DFT results

Crystal, Space group, Case, Theory, Remark, Result, lab value
hexagonal La₅Pb₃, #193, "Sb_Pb center, substitution level 1/12", r2SCAN, -, substitutional energy -1.12 eV, -
trigonal potassium germanium fluoride(101̄0), -, t_film = 19.5 Å, HSE06@PBE, -, theoretical minimum direct band gap 8.364 eV, -
hexagonal Nb₂CN, #187, -, PBE, -, electronic density of states near the Fermi level (within about 0.4 eV) 0.507 states/eV per atom, -
monoclinic Bi₂Sb₂SeTe₅, #6, "two-dimensional (2D) nanosheet, 2-layer stack", HSE06@PBE, doubtful, E_vac − E_VBM 5.14 eV, -
tetragonal BAlN₂, #115, "Si_Al center, (001) biaxial strain ε∥ = -1% (ordered-cell indexing), 1 of 8 sublattice sites", PBEsol, -, theoretical maximum gap around the Fermi energy 2.958 eV; theoretical electronic gap between occupied and empty levels 0.000 eV, -
monoclinic YScIn₂N₄, #12, -, PBE, doubtful, hole effective mass (harmonic mean over directions) 0.643 m_e, -
trigonal CdZn₅S₃Se₃, #156, -, r2SCAN+D3(BJ), doubtful: it includes the strain energy of another functional's geometry, ΔHf -0.88 eV per atom, -
NiRu, P4/mmm, "(101) surface, 12.7 Å film", PBE, -, theoretical bandgap energy 0.00 eV, -
Fe2CoNi, P4/mmm, "(110) surface, 6.1 Å film", MACE-MPA-0 (machine-learned potential), -, surface energy σ 2.10 J/m2, -
rhombohedral Hf₂Zr₂N₃(112̄0), #160, t_film = 8.1 Å, r2SCAN, doubtful: it includes the strain energy of another functional's geometry, surface energy σ 2.43 J/m2, -
Ga2TeSe, Cm, -, LDA, -, electronic density of states near the Fermi level (within about 0.2 eV) 0.019 states/eV per atom, -
1T-niobium(IV) selenide, -, -, SevenNet-0 (machine-learned potential), doubtful: it includes the strain energy of another functional's geometry, ΔHf -0.79 eV per atom, -
orthorhombic silicon(IV) selenide, -, "Al_Si center, 25% Al doping, +1% biaxial strain in the (100) plane", PBEsol, -, theoretical maximum gap around the Fermi energy 1.408 eV; theoretical electronic gap between occupied and empty levels 0.000 eV, undoped SiSe2 (phase not stated): band gap = 2.4 eV
antifluorite diiridium phosphide, -, "Au_Ir center, substitution level 1/16", PBE, -, cell length a 5.609 Å; avg. dopant–NN distance (4 neighbors) 2.532 Å; relative change in volume per atom 1.022 %, -
tetragonal silicon(IV) sulfide (SiS₂), #137, -, r2SCAN+D3(BJ), -, cell volume per atom 20.7 Å3/atom, SiS2 (I-42d): volume = 21.34 Å³/atom (diffraction)
Mg2Zn, P-62m, -, PBE, -, cell volume per atom 19.7 Å3/atom, -
rhombohedral In₂GaAlN₄(112̄0), #160, t_film = 8.3 Å, PBEsol, -, E_vac − E_VBM 5.20 eV, -
zinc-blende germanium carbide, -, -, PBE0, -, theoretical bandgap energy 3.29 eV, -
beta-disodium disulfide, -, "Sb_S center, +1% biaxial strain in the (0001) plane, 1/16 doping", PBEsol, -, cell length a 4.500 Å; cell length c 10.15 Å; ⟨dNN⟩ at the dopant site 2.507 Å; relative change in volume per atom 1.577 %, -
Ti4CN3, P-3m1, -, PW91, -, electronic density of states near the Fermi level (within about 0.4 eV) 0.286 states/eV per atom, -
monoclinic Al₂InGaTeSe₃, #8, -, PBE+D3(BJ), -, average spacing between neighboring layers 8.261 Å, -
orthorhombic BaPbZr₂O₆, #38, -, PBEsol, -, cell length a 8.326 Å; cell length b 5.887 Å; cell length c 5.957 Å, -
rhombohedral ordered Hg₀.₈Zn₀.₂Se, #160, -, Stillinger-Weber (force field), -, G_VRH 19.85 GPa; VRH Young's modulus 53.12 GPa; C11 87.38 GPa; C12 42.71 GPa; C13 37.46 GPa; C33 82.37 GPa, -
MgZnO2, R-3m, -, SevenNet-l3i5 (machine-learned potential), -, cell volume per atom 9.9 Å3/atom, -
cubic Ca₃Ag, #221, -, PBE, -, cell volume per atom 32.4 Å3/atom, -
trigonal ordered W₀.₅Mo₀.₅N, #156, with -2% equibiaxial strain applied parallel to (0001), rSCAN, -, electronic density of states near the Fermi level (within about 0.4 eV) 0.355 states/eV per atom, -
Hg2SSe, P3m1, "Bi substituting for S (site 1 of 2), 1 in 8", r2SCAN+rVV10, "doubtful: the moment doesn't fit the electron count, so bands are partly filled on this k-mesh", theoretical electronic gap between occupied and empty levels 0.000 eV, -
tetragonal ZrMo₂, #141, "Nb_Zr center, -0.8% biaxial strain in the (001) plane, 1/8 doping", PBEsol, -, cell length a 5.282 Å; cell length c 7.568 Å; avg. dopant–NN distance (16 neighbors) 3.132 Å; relative change in volume per atom -0.472 %, -
Si3GeCSn, Cm, -, r2SCAN, -, mean nearest-neighbour (NN) distance of germanium for a coordination number of 4 2.339 Å; mean nearest-neighbour (NN) distance of carbon for a coordination number of 4 2.042 Å, -
tetragonal TaZrCN(110), #123, t_film = 4.5 Å, PBEsol, -, surface energy σ 1.85 J/m2, -
hexagonal dihafnium sulfide (Hf₂S), #194, "V_Hf× center, 24-atom simulation cell, Hf-rich chemical potentials", PBEsol, -, formation enthalpy 3.14 eV, -
rhombohedral RhCo₃Si₄, #146, "Ga_Si center (next to 6 Co, 1 Rh and 6 Si), substitution level 1/16", MACE-MPA-0 (machine-learned potential), -, substitutional energy 0.53 eV, -